## G-phase MnAl12
r2SCAN meta-GGA results
V/N: 15.9 Å^3/atom

## CsAuSn2 [Cmcm]
r2SCAN meta-GGA results
V/N: 33.3 Å^3/atom

## ErBiO3 [Pnma]
r2SCAN meta-GGA results
V/N: 15.3 Å^3/atom

## alpha-LiNH2 [I-4]
r2SCAN meta-GGA results
V/N: 7.8 Å^3/atom
measured: volume 8.13 Å³/atom (diffraction)

## Ta6Nb2Hg3C4 [P-3m1]
r2SCAN meta-GGA results
V/N: 15.5 Å^3/atom

## CaRuSi [P4/nmm]
r2SCAN meta-GGA results
V/N: 20.0 Å^3/atom

## CaAl2Si2 [P-3m1]
GGA-PBEsol results
V/N: 20.6 Å^3/atom
measured: volume 21.11 Å³/atom (diffraction)

## NbOsP [Pnma]
r2SCAN meta-GGA results
V/N: 14.3 Å^3/atom

## LaPd3B [Pm-3m]
r2SCAN+rVV10 results
V/N: 16.7 Å^3/atom
measured: volume 15.13 Å³/atom (diffraction)

## ThRuSi2 [Cmcm]
r2SCAN meta-GGA results
V/N: 18.5 Å^3/atom

## Li4ZnS3 [Imm2]
r2SCAN meta-GGA results
V/N: 17.0 Å^3/atom

## CdSnCl6 [R-3]
r2SCAN+rVV10 results
V/N: 24.3 Å^3/atom